Computed values

compound; space group; case; theory; remark; result; experimental value
(001)-oriented B1 YN surface; -; slab thickness = 14.7 Å; WC; doubtful: it includes the strain energy of another functional's geometry; E_surf 1.14 J/m²; -
B3P2Sb; P3m1; neutral P vacancy (site 1 of 2), 24-atom cell, from the pure elements; PBE+D3(BJ); doubtful: it includes the strain energy of another functional's geometry; formation energy 4.57 eV; -
B2 AlRu; -; neutral Ru vacancy, 32-atom supercell; r²SCAN; -; "average nearest-neighbor outward relaxation at the defect site 0.019 angstrom; largest displacement of a host atom 0.021 angstrom"; -
Cd4SeS3; P-43m; -; DFT-LDA; -; "G_VRH 17.80 GPa; E_VRH 48.73 GPa; formation energy referenced to the F-43m phases of CdS and CdSe 3.886 meV/atom"; -
SnSi7C6Ge2; Pm; neutral Sn-on-Si antisite (site 7 of 7), 32-atom supercell; DFT-LDA; -; average DOS within approximately ±0.4 eV of the Fermi level 0.103 states/eV per atom; -
GaTe; R3m; sheet, 1 layer; HSE06@PBE; -; ionization potential (IP) 5.64 eV; GaTe (C2/m): ionisation energy = 4.95 eV
γ-Ge3N4; -; O-for-N substitution, 1 out of 16; MACE-MPA-0+D3(BJ) (machine-learned potential); -; substitution energy E_sub -1.70 eV; -
(110)-oriented 3C-SiC surface; F-43m; 10.8 Å film with H-terminated surfaces; PBE+D3(BJ); -; theoretical bandgap energy 1.81 eV; bulk SiC (cubic 3C zincblende, F-43m): band gap = 2.4 eV
Al4PAs3; Amm2; neutral native As interstitial, 64-atom host supercell, chemical potentials taken from the elemental phases; DFT-LDA; doubtful: it includes the strain energy of another functional's geometry; formation energy 3.03 eV; -
(010)-oriented AlGa2NP2 surface; Cm; slab thickness = 3.7 Å; GGA-PBE; -; ionization potential (IP) 5.78 eV; -
B1 CdS; -; -; r2SCAN+D4; -; "polycrystalline P-wave velocity 4.766 km/s; polycrystalline shear wave velocity 2.497 km/s; θ_D from the mean sound velocity 305.7 K"; "CdS (P63mc): longitudinal speed of sound = 4.47 km/s, Debye temperature = 215 K (from elastic constants, low-temperature limit, T = 0); CdS (hexagonal, class 6mm, P63mc): transverse speed of sound = 1800 m/s (piezoelectrically stiffened shear mode v4D)"
SnNbO4; P-4m2; -; GGA-PBEsol; -; volume per atom 10.7 A^3/atom; -
ThSiO4; I41/amd; -; revTPSS; -; volume per atom 13.6 A^3/atom; volume = 13.45 Å³/atom (diffraction)
(010)-oriented Al2InAsSb2 surface; Cm; slab thickness = 8.7 Å; r²SCAN; -; E_surf 0.58 J/m²; -
CuPt-ordered Ga2PAs; -; -; GLLB-SC; -; theoretical bandgap energy 1.81 eV; Ga2PAs (alloy, F-43m): band gap = 2.0 eV (300 K)
BaBiO2Br; I4mm; -; HSE; -; theoretical lowest direct bandgap 3.544 eV; -
AlCuI4; C2/m; sheet, 1 ML; PET-OMAD-S+D3(BJ) (machine-learned potential); -; cleaving energy 0.45 J/m²; -
Al2In2PAs2Sb; Pmm2; -; GGA-PBE; -; bulk modulus 56 GPa; -
WS2; -; neutral W vacancy in a sheet, 36-atom cell, W-rich; GGA-PBEsol; doubtful: it includes the strain energy of another functional's geometry; formation energy 6.91 eV; -
Al2MnO4 spinel; -; neutral Al vacancy, 28-atom supercell; HSE; -; "theoretical largest gap near E_F 2.641 eV; theoretical HOMO-LUMO gap 0.000 eV"; -
(11-20)-oriented AlGa2Sb3 surface; P3m1; slab thickness = 6.5 Å; PBEsol+D3(BJ); doubtful: it includes the strain energy of another functional's geometry; E_surf 0.87 J/m²; -
Hf3O8; Cmmm; (010) surface, 16.8 Å film; GGA-PBE; -; E_surf 0.62 J/m²; -
TaHfSe4; P2/m; sheet, 1 ML; DFT-LDA; doubtful: it includes the strain energy of another functional's geometry; heat of formation -0.98 eV/atom; -
Sn3Ca4Sr4Ge; Pm; -; revTPSS; doubtful: it includes the strain energy of another functional's geometry; heat of formation -0.71 eV/atom; -